First-principles data

formula, space group, system, method, remark, result, observed
VRu2Zn, Fm-3m, "neutral V vacancy, 32-atom cell, from the pure elements", r²SCAN, -, energy of formation 4.40 eV, -
O6PbSr2Zr, P2_1/c, "tantalum on the zirconium site, 1/4 substitution", HSE, -, computed largest E_g near the Fermi energy 2.608 eV; computed HOMO-LUMO gap 0.000 eV, -
O1-NiO2, P-3m1, "Ga substituting for Ni, 1 in 9", r²SCAN, -, total magnetization of the cell 1 μB; maximum spin magnetic moment on a single atom 0.151 μB, -
S3Se2TeZn6, Cm, "neutral sulfur vacancy (site 1 of 3), pure-element reservoirs, 36-atom supercell", r²SCAN, -, energy of formation 3.99 eV, -
Al4AsGaSb4, R3m, "tellurium on the antimony site (site 3 of 4), 1/28 substitution", HSE, -, computed largest E_g near the Fermi energy 0.487 eV; computed HOMO-LUMO gap 0.000 eV, -
BaF5ISn2, Pmma, "oxygen on the fluorine site (site 3 of 3), 1/20 substitution", SevenNet-l3i5 (machine-learned potential), -, ΔE_sub 2.21 eV, -
CdHg6Se4Te8Zn5, Fmm2, -, HSE, doubtful: it includes the strain energy of another functional's geometry, "E_mix (ref. Hg3Zn3Se2Te4 and Hg3Cd3Se2Te4, both Pmm2) 2.645 meV per atom", -
B20 AlPt, P2_13, -, r²SCAN, -, lattice parameter along the a axis 4.878 Å, "a = 4.863 Å (FeSi type, powder XRD with LaB6 standard)"
GaSi2P, I-42d, -, PET-OMat-S+D3(BJ) (machine-learned potential), -, bulk modulus 85 GPa, -
Mg3Y3PdCuAl, P3, -, GGA-PBEsol, -, DOS near E_F (about ±0.4 eV) 0.740 states/eV per atom, -
AlNbO5Sr, C2/c, -, HSE, -, computed largest E_g near the Fermi energy 4.820 eV; computed HOMO-LUMO gap 4.820 eV, -
Co4GaLa, P-6m2, "cadmium on the gallium site, 1/6 substitution", r²SCAN, -, DOS near E_F (about ±0.4 eV) 0.863 states/eV per atom; electron spin polarization in an energy window around E_F -49.86 %; total magnetization of the cell 34.89 μB; maximum spin magnetic moment on a single atom 1.830 μB, -